DFT results

As measured, SiO2 (rutile (stishovite), P42/mnm) at ambient pressure has a highest zone-centre phonon of 967 cm⁻¹ (Raman scattering). Calculations on pyrite-type silicon dioxide (at 3 GPa) with r²SCAN (remark: without LO-TO splitting) yield a highest zone-center phonon frequency of 840 cm⁻¹.
With PBEsol+D3(BJ), we obtain for magnesium metastannate (space group #155) (remark: doubtful: it includes the strain energy of another functional's geometry) a formation energy of -2.2 eV per atom.
With r²SCAN, we obtain for Ca$_2$Zn$_2$OSe$_2$F$_2$ (space group #139) a density of 4.855 g/cm³, a mean distance to the nearest neighbour of 2.323 Å, a lattice constant a of 3.988 Å, a lattice constant c of 18.19 Å and a mean distance from the Ca site to its 4 nearest neighbours of 2.363 Å.
Calculations on Pb2GeSn (space group R-3m) with HSE06 yield a density of states within about 0.2 eV of the Fermi level of 0.136 states/eV per atom.
With r²SCAN, we obtain for CaMnRhP$_2$ (space group #119) (-1% uniaxial strain along [100]) (remark: without LO-TO splitting) a highest zone-center phonon frequency of 397 cm⁻¹.
Calculations on CoCN2 (space group P63/mmc) with WC yield a volume of 9 Å³ per atom.
With HSE06, we obtain for LiAg$_2$SbS$_4$ (space group #82) (+0.5% uniaxial strain along [110]) a volume of 24 Å³ per atom.
Calculations on CMo2 (space group P-3m1) (-0.75% biaxial strain in the (10-10) plane) with WC yield a density of states within about 0.2 eV of the Fermi level of 0.467 states/eV per atom, a mean Fermi velocity of 6.429 10⁵ m/s, an energy relative to the unstrained cell of 2.437 meV/atom and a mean in-plane stress, positive in tension of -4.377 GPa.
Calculations on Sr$_2$IrH$_5$ (space group #107) (+3.6% uniaxial strain along [001]) with r²SCAN yield a calculated smallest direct gap of 0.867 eV.
Calculations on In$_6$P$_2$AsSb$_3$ (space group #156) with PET-OMat-S (machine-learned potential) yield a volume of 32 Å³ per atom.
With rev-vdW-DF2, we obtain for CsCl-type RuSi (space group Pm-3m) a density of states within about 0.2 eV of the Fermi level of 0.119 states/eV per atom.
With HSE12, we obtain for In2GaAs2Sb (space group P3m1) (+0.8% uniaxial strain along [0001]) a calculated band gap of 0.0 eV.